DFT results

When orthorhombic Pt2LaKO6 (Pmn21, #31) (wavelength: 193) is calculated with HSE06 with independent particles, the optical absorption coefficient at 193 nm (HSE06 bands) is 70.22 per μm and the electronic contribution to the relative permittivity from HSE06 bands at the independent-particle level is 7.90. Experimentally, TeO2 (alpha, tetragonal paratellurite, P41212) has an electronic permittivity of 5.38 (single crystal, along c, 300 K, FT-IR reflectance). We ran HSE06 with independent particles on γ-TeO2 (wavelength: 193) and found that its optical absorption coefficient at 193 nm (HSE06 bands) is 60.01 per μm, its electronic contribution to the relative permittivity from HSE06 bands at the independent-particle level is 4.05 and its V_d (HSE06 bands) is 23.9. In experiments on MoO3 (Pnma), the electronic permittivity is 5.7. When orthorhombic MoO3 (Pbcm, #57) (wavelength: 193) is calculated with HSE06 with independent particles, the optical absorption coefficient at 193 nm (HSE06 bands) is 120.32 per μm, the electronic contribution to the relative permittivity from HSE06 bands at the independent-particle level is 5.18 and the V_d (HSE06 bands) is 16.2. We ran HSE06 with independent particles on cubic ZnS2 (Pa-3, #205) (wavelength: 193) and found that its optical absorption coefficient at 193 nm (HSE06 bands) is 112.50 per μm and its electronic contribution to the relative permittivity from HSE06 bands at the independent-particle level is 6.61. When tetragonal Al2ZnTe4 (I-42m, #121) (wavelength: 193) is calculated with HSE06 with independent particles, the optical absorption coefficient at 193 nm (HSE06 bands) is 157.75 per μm and the electronic contribution to the relative permittivity from HSE06 bands at the independent-particle level is 6.96. We ran HSE06 with independent particles on Tl3MoF6 (C2/m) (wavelength: 193) and found that its optical absorption coefficient at 193 nm (HSE06 bands) is 73.39 per μm and its electronic contribution to the relative permittivity from HSE06 bands at the independent-particle level is 3.25. When BiTeF (P4/nmm) (wavelength: 193) is calculated with HSE06 with independent particles, the optical absorption coefficient at 193 nm (HSE06 bands) is 140.45 per μm and the electronic contribution to the relative permittivity from HSE06 bands at the independent-particle level is 22.17. When cubic HfOS (P213, #198) (wavelength: 193) is calculated with HSE06 with independent particles, the optical absorption coefficient at 193 nm (HSE06 bands) is 111.17 per μm, the electronic contribution to the relative permittivity from HSE06 bands at the independent-particle level is 5.96 and the V_d (HSE06 bands) is 23.4.